Computed values

compound  symmetry  case  experimental value  method  remark  result
orthorhombic Mn2Fe4Al3Sn3  Imm2, No. 44  -  -  MACE-MPA-0 (machine-learned potential)  -  E_form -0.04 eV per atom
YSc3S8  P1  -  -  PET-OMat-S (machine-learned potential)  -  E_form -1.57 eV per atom
orthorhombic InGa2As3  C2221, No. 20  -  -  r²SCAN+rVV10  doubtful: it includes the strain energy of another functional's geometry  E_form -0.40 eV per atom
rhombohedral Cd2YSbO6  R3, No. 146  constrained to the Cd2YBiO6 lattice  -  r2SCAN  -  lowest q = 0 optical phonon frequency ν_opt (minus sign if imaginary) 82.95 cm⁻¹; mean high-frequency relative permittivity 4.263; directionally averaged long-wavelength refractive index 2.065; birefringence (ne − no) -0.053
rhombohedral AuRhS2  R-3m, No. 166  -  -  PBEsol  -  B0 122 GPa
tetragonal Ba2TlSbO6  I4/m, No. 87  -  -  r²SCAN0+SOC  -  theoretical lowest direct bandgap 2.628 eV
rhombohedral SrCaPt3Zn  R3m, No. 160  under uniaxial strain of +0.75% in the [1-100] direction  -  r²SCAN+SOC  -  density of states within about 0.2 eV of the Fermi energy 0.278 states/eV per atom; E(ε) − E(0) 0.561 meV/atom; tension-positive uniaxial stress 1.232 GPa
Nb3ReS8  R3m  -  -  rVV10  without LO-TO splitting  highest optical phonon frequency at Γ 387 cm⁻¹
tetragonal MnOsAl  P4/nmm, No. 129  under uniaxial strain of +2% in the [100] direction  -  PBEsol+SOC  -  density of states within about 0.2 eV of the Fermi energy 0.896 states/eV per atom
rhombohedral Y2RuCo3  R-3m, No. 166  -  -  HSE06  without LO-TO splitting  highest optical phonon frequency at Γ 252 cm⁻¹
InGa3As2SbP  Pm  -  -  PBEsol  -  mean atomic volume 24.8 Å³ per atom
trigonal Te  P3121, No. 152  under an applied pressure of 0.5 GPa  Te (A8, P3121) at ambient pressure: shear modulus 16.7 GPa, Young's modulus 41.2 GPa; Te (trigonal, P3121) at ambient pressure: C11 32.7 GPa (single crystal), C12 8.6 GPa (single crystal), C13 24.9 GPa (single crystal, constant electric field)  r2SCAN  -  isotropic shear modulus μ (Hill approximation) 13.97 GPa; Hill-averaged Young's modulus 34.32 GPa; second-order elastic constant C11 27.80 GPa; second-order elastic constant C12 7.54 GPa; second-order elastic constant C13 21.03 GPa
SbBiTeSe2  Cm  -  SbBiTeSe2 (alloy, R-3m): band gap 0.16 eV (300 K, onset of infrared transmittance)  ωB97X  -  theoretical lowest direct bandgap 4.569 eV
D019 WCo3  P63/mmc  +3% biaxial strain in the (10-10) plane, other dimensions held  -  BEEF-vdW  -  net magnetization 0.26 μB/atom
orthorhombic Ir3Mg  Cmmm, No. 65  -  -  PBEsol  without LO-TO splitting  highest optical phonon frequency at Γ 337 cm⁻¹
cubic NbCo4Al  F-43m, No. 216  uniaxially strained by +1.5% along [001], zero transverse strain  -  MACE-MPA-0 (machine-learned potential)  without LO-TO splitting  highest optical phonon frequency at Γ 326 cm⁻¹